First-principles data

sulfur (S) [Pbam], +1% uniaxial strain along [001]
functional: LDA
theoretical bandgap energy: 0.00 eV
experiment: unstrained S (Fddd): band gap = 2.65 eV (direct)

SnHfO₄ [R3̄m]
functional: PBEsol
theoretical bandgap energy: 2.31 eV

BiLiNF [R3m]
functional: PBE0@PBE
theoretical bandgap energy: 2.94 eV

In₆TeSSe₄ [Cm], -1.2% biaxial strain in the (001) plane
functional: PBEsol+D3(BJ)
theoretical bandgap energy: 0.77 eV

barium titanate (BaTiO₃) [Amm2], +2% biaxial strain in the (001) plane
functional: PBE0
theoretical bandgap energy: 4.27 eV
experiment: unstrained BaTiO3 (tetragonal, P4mm): band gap = 3.3 eV

GaIn₃S₄ [I422], at 0.5 GPa
functional: PBE
theoretical bandgap energy: 0.26 eV

wurtzite ZnTe [P63mc]
functional: optB88-vdW
theoretical bandgap energy: 0.93 eV
experiment: ZnTe (P63mc): band gap = 2.3 eV (nanostructure, micro-photoluminescence of single nanowires at room temperature)

Ge₃Si₃N₈ [Imm2], +3% biaxial strain in the (001) plane
functional: PBEsol
theoretical bandgap energy: 1.78 eV

WReS4, sheet, +2% biaxial strain in its plane
functional: PBEsol
theoretical bandgap energy: 0.00 eV

TiPbSe₃ [R3m]
functional: LDA
theoretical bandgap energy: 0.00 eV

sodium antimonate (NaSbO₃) [P4/mbm]
functional: HSE03
theoretical bandgap energy: 1.99 eV
experiment: NaSbO3 (ilmenite, R-3): band gap = 3.6 eV

BiSnLi [F4̄3m]
functional: vdW-DF-cx
theoretical bandgap energy: 0.00 eV

SnSi₄C₅ [I4̄]
functional: PBE0@PBE
theoretical bandgap energy: 3.11 eV

TaVWC2 [R3m]
functional: PBEsol
theoretical bandgap energy: 0.00 eV

Pd₂LaSi₂ [I4/mmm]
functional: PBE
theoretical bandgap energy: 0.00 eV
experiment: band gap = 0 eV (a metal, no gap)

Ge₈S₃Se₅ [P2/m]
functional: LDA
theoretical bandgap energy: 0.00 eV

AlGaMn₂ [Pmmm], spins alternating (001) planes
functional: PBE
theoretical bandgap energy: 0.00 eV

orthorhombic tridymite (silica) [C222₁], +2% uniaxial strain along [010], other dimensions held
functional: LDA
theoretical bandgap energy: 5.82 eV
experiment: unstrained SiO2 (phase not stated): band gap = 9.0 eV (indirect)

NaLi7O4 [Cm], +0.5% biaxial strain in the (010) plane
functional: HSE06@PBE
theoretical bandgap energy: 5.97 eV

Al₅In₃P₈ [Cm]
functional: HSE06@PBE
theoretical bandgap energy: 2.21 eV

yttrium indium oxide (YInO₃) [R3c]
functional: LDA
theoretical bandgap energy: 2.62 eV
experiment: YInO3 (P63cm): band gap = 3.8 eV (powder, diffuse reflectance edge)

SnHfPb₂O₆ [Pmm2]
functional: HSE06
theoretical bandgap energy: 3.47 eV

anti-litharge copper(I) iodide, +2% uniaxial strain along [110], other dimensions held
functional: r2SCAN+rVV10
theoretical bandgap energy: 1.98 eV
experiment: unstrained CuI (zincblende, F-43m): band gap = 3.12 eV (direct, T up to about 10 K)

PbSi₄C₅ [I4̄]
functional: HSE06@PBE
theoretical bandgap energy: 2.79 eV